r2SCAN+SOC gives the BeCdSe<sub>2</sub> (1 0 0) surface (#31) (d<sub>slab</sub> = 5.8 Å) an electron affinity of 3.56 eV.

r2SCAN meta-GGA predicts that the ordered In<sub>0.5</sub>Al<sub>0.5</sub>N (0 1 0) surface (#33) (d<sub>slab</sub> = 6.6 Å) has an electron affinity of 4.03 eV.

In experiments on SnSe (orthorhombic (GeS-type, Pnma)), the electron affinity is 4.03 eV ((100) face, photoemission plus optical absorption). MS2 gives an atomically thin sheet of orthorhombic tin selenide (#62) (1L) an electron affinity of 3.35 eV.

r2SCAN meta-GGA gives the (1 1 0) face of Mg<sub>2</sub>V<sub>2</sub>O<sub>7</sub> (magnesium pyrovanadate) (#12) (d<sub>slab</sub> = 10.1 Å) an electron affinity of 4.60 eV.

HISS gives the (10-11) surface of Ba2SeH2 (P-3m1) (13.9 Å film) an electron affinity of 0.67 eV.

r2SCAN meta-GGA gives an atomically thin sheet of kermesite (antimony oxysulfide) (#2) (number of layers: 2) an electron affinity of 3.59 eV.

HSE06 hybrid DFT gives the InBNP (0 1 0) surface (#8) (d<sub>slab</sub> = 6.0 Å) an electron affinity of 3.63 eV.

r2SCAN meta-GGA predicts that the MgZnSi<sub>2</sub>O<sub>6</sub> (0 0 1) surface (#15) (d<sub>slab</sub> = 7.4 Å) has an electron affinity of 3.33 eV.

DFT (PBEsol) gives the (100) surface of TlHBr2 (I4/mcm) (14.7 Å film) an electron affinity of 3.66 eV.

SCAN+rVV10 predicts that an atomically thin sheet of TeSe<sub>2</sub> (#5) (number of layers: 3) has an electron affinity of 4.06 eV.

HSE12s gives an atomically thin sheet of GeGaSbSe (remark: doubtful) an electron affinity of 3.94 eV.

WC gives the KTlSe<sub>3</sub> (1 1 0) surface (#36) (d<sub>slab</sub> = 18.0 Å) an electron affinity of 3.90 eV.

rev-vdW-DF2 predicts that the BaAuSbSe<sub>3</sub> (0 1 0) surface (#11) (d<sub>slab</sub> = 6.1 Å) has an electron affinity of 3.76 eV.

EV93 predicts that the ordered Ge<sub>0.25</sub>Si<sub>0.75</sub> (0 0 1) surface (#59) (H-terminated 16.4 Å slab) has an electron affinity of 3.38 eV.

HSEsol predicts that Rh substituting for Co in a sheet of AuCoF6 (1 in 4) has an electron affinity of 6.86 eV.

HSE03 predicts that the ordered Sn<sub>0.5</sub>Ge<sub>0.5</sub>O<sub>2</sub> (1 0 0) surface (#47) (d<sub>slab</sub> = 7.6 Å) has an electron affinity of 5.63 eV.

r2SCAN+D3(BJ) gives an atomically thin sheet of HfPt<sub>2</sub>S<sub>3</sub>Se<sub>3</sub> (#8) (1L) (remark: doubtful) an electron affinity of 4.92 eV.

HSE06 hybrid DFT gives the (11-20) surface of Li4SrBi2 (R-3m) (7.2 Å film) an electron affinity of 3.39 eV.

DFT-LDA gives an atomically thin sheet of CaS<sub>2</sub>C<sub>2</sub>O<sub>6</sub>F<sub>6</sub> (#148) (1L) an electron affinity of 1.07 eV.

TASK predicts that the (100) surface of InGa4PAs4 (Imm2) (8.1 Å film) has an electron affinity of 3.41 eV.

HISS gives the Zn<sub>5</sub>S<sub>2</sub>SeTe<sub>2</sub> (1 0 0) surface (#119) (d<sub>slab</sub> = 6.1 Å) an electron affinity of 3.31 eV.

rVV10 gives an atomically thin sheet of ordered SnS<sub>1.2</sub>Se<sub>0.8</sub> (#12) (number of layers: 2) an electron affinity of 5.55 eV.

DFT-LDA gives the (110) surface of BaCa3Ge2 (Pmc21) (8.6 Å film) an electron affinity of 2.52 eV.

TASK predicts that the (110) surface of RbPS3 (Immm) (21.4 Å film) has an electron affinity of 2.59 eV.